First-principles data

Task: estimate the DFT (r2SCAN) result for α-cristobalite GeO₂ in #92.
Answer: bulk modulus K 21 GPa
In experiments on GeO2 (P42/mnm), the bulk modulus is 247 GPa (powder, diamond-anvil X-ray diffraction).

Q: What does AM05 give for CrMoN₂ in #166 (remark: not the ground state)?
A: The magnetization M is 0.69 Bohr magnetons per atom.

Q: What does DFT-PBEsol give for rock-salt TiC in Fm-3m (+1.5% biaxial strain in the (001) plane)?
A: The ρ is 4.906 g cm⁻³, the avg. NN distance rNN is 2.133 angstrom, the shortest C nearest-neighbour distance is 2.133 angstrom, the maximum first-shell bond length around carbon is 2.179 angstrom and the out-of-plane strain normal to (001) is -0.656 %.
In experiments on unstrained TiC (cubic, Fm-3m), the density is 4.9 g/cm³.

Task: estimate the DFT (LDA) result for CrW₂CN₂ in #38.
Answer: electronic density of states near the Fermi level (within about 0.2 eV) 0.433 states/eV per atom

Task: estimate the PET-OMAD-S (machine-learned potential) result for TiTa₂NbRu₄ in #65.
Answer: V/N 15.1 A^3/atom

Task: estimate the GFN1-xTB (tight binding) result for ordered W₀.₇₅Mo₀.₂₅Se₂ in #187 (external pressure of 4 GPa).
Answer: V/N 17.9 A^3/atom

Q: What does PET-MAD-S 1.6 (machine-learned potential) give for TiCu in #129 (-3% equibiaxial strain in (001)) (remark: without LO-TO splitting)?
A: The highest Γ-point phonon frequency is 304 1/cm.

Q: What does DFT (r2SCAN) give for a free-standing 2D crystal of ordered WS₁.₅Se₀.₅ (remark: doubtful)?
A: The E_vac − E_CBM is 3.70 eV.

Q: What does LAK give for ordered Ge₀.₅Si₀.₅O₂ in #113 (+0.5% uniaxial strain parallel to [001])?
A: The V/N is 8.6 A^3/atom.

Task: estimate the rigid-ion Morse (force field) result for petedunnite (CaZnSi2O6) in C2/c (+2.25% shear strain between [100] and [010]).
Answer: energy relative to the unstrained structure 0.863 meV atom⁻¹ and shear stress 1.112 GPa

Q: What does PBE+D3(BJ) give for AuSbSSe in #160?
A: The electronic density of states near the Fermi level (within about 0.2 eV) is 0.706 states/eV per atom and the average Fermi velocity is 4.125 10⁵ m/s.

Q: What does DFT-PBEsol give for NaLiTa₂O₆ in #146 (-1.5% uniaxial strain parallel to [11̄00])?
A: The calculated direct gap Eg,dir is 3.349 eV.

Task: estimate the PBE0 result for RbMgBi in #129.
Answer: calculated band gap 1.52 eV

Task: estimate the DFT-PBE result for LaVO3 in Imma (on the lattice of YVO3).
Answer: electronic density of states near the Fermi level (within about 0.2 eV) 0.516 states/eV per atom, spin polarization near the Fermi level 81.14 % and largest local magnetic moment (spin contribution) 1.659 μ_B
Experimentally, unstrained LaVO3 (distorted perovskite, Pnma) has an ordered moment of 1.3 μB (for V, neutron scattering).

Q: What does HSE06@PBE give for orthorhombic InS in #58 (Pnnm before geometry optimization)?
A: The calculated band gap is 1.51 eV.
Measurements on it find a band gap of 1.9 eV (single crystal, 300 K, optical measurements).

Task: estimate the MACE-MPA-0 (machine-learned potential) result for PbSi5 in P3m1 (+2.4% uniaxial strain along [0001], other dimensions held).
Answer: energy relative to the unstrained structure 5.165 meV atom⁻¹ and uniaxial stress σ (positive in tension) 2.848 GPa

Task: estimate the DFT-PBE result for ordered In₀.₂Ga₀.₈As in #160 (+1.6% strain along [11̄00], no Poisson relaxation).
Answer: avg. NN distance rNN 2.510 angstrom, shortest Ga nearest-neighbour distance 2.487 angstrom and maximum first-shell bond length around gallium 2.543 angstrom

Task: estimate the DFT-PBEsol result for a sheet of MoS2 (+2.4% biaxial strain in its plane).
Answer: E_vac − E_CBM 4.55 eV

Task: estimate the DFT (r2SCAN) result for ordered Hf₀.₇₅Zr₀.₂₅O₂ in #1 (+1.5% equibiaxial strain in (001)).
Answer: V/N 11.3 A^3/atom

Task: estimate the PBE+D3(BJ) result for In₂Si₂O₇ in #12 ((100) plane strained biaxially by +2.25%, remaining dimensions unchanged).
Answer: energy relative to the unstrained structure 11.88 meV atom⁻¹ and ⟨σ∥⟩ (tension positive) 6.555 GPa

Q: What does r²SCAN+rVV10 give for Nd₂CuO₄ in #139 (remark: doubtful: it includes the strain energy of another functional's geometry)?
A: The formation energy per atom is -2.89 eV per atom.

Task: estimate the DFT-PBE result for wurtzite InAs in P63mc.
Answer: ρ 5.317 g cm⁻³, avg. NN distance rNN 2.677 angstrom, a-axis length 4.367 angstrom, lattice parameter c 7.175 angstrom and average nearest-neighbor distance at the 4-coordinate As site 2.680 angstrom
Experimentally, it has a = 4.274 Å (wurtzite). Experimentally, InAs (F-43m) has a density of 5.68 g/cm³ (300 K).

Task: estimate the vdW-DF2 result for ordered Hf₀.₅Ti₀.₅O₂ in #31.
Answer: electron effective mass m* 1.05 m0

Task: estimate the DFT (LDA) result for GeBi2Sb2Te7 in P-3m1.
Answer: V/N 30.3 A^3/atom

Task: estimate the DFT-PBEsol result for Cr₆CdGe in #200.
Answer: a-axis length 4.631 angstrom, ρ 8.311 g cm⁻³, avg. NN distance rNN 2.223 angstrom, shortest Cr nearest-neighbour distance 2.101 angstrom and maximum first-shell bond length around chromium 2.101 angstrom

Task: estimate the PBE+D3(BJ) result for Ca₄PSbO in #107 (+1.6% equibiaxial strain in (001)).
Answer: electron effective mass m* 0.24 m0

Q: What does DFT-PBE give for ZnHgSeTe in #25?
A: The V/N is 30.0 A^3/atom.

Task: estimate the SevenNet-l3i5 (machine-learned potential) result for ordered PtGe₀.₁₂₅Si₀.₈₇₅ in #6 (remark: without LO-TO splitting).
Answer: highest Γ-point phonon frequency 367 1/cm

Q: What does DFT (LDA) give for Cd₃SeTe₂ in #156?
A: The V/N is 31.1 A^3/atom.

Q: What does DFT-PBEsol give for ZrTi3Si4 in Pmmm (remark: doubtful: it includes the strain energy of another functional's geometry)?
A: The formation energy per atom is -0.60 eV per atom.

Q: What does vdW-DF-cx give for Pb₄Sb₂S₅Te₂ in #166?
A: The V/N is 27.9 A^3/atom.

Q: What does PET-MAD-S 1.6 (machine-learned potential) give for WC-type NbN in P-6m2 (+1% uniaxial strain along [1-100])?
A: The V/N is 11.0 A^3/atom.
When unstrained NbN (P-6m2) is measured, the volume is 10.44 Å³/atom (diffraction).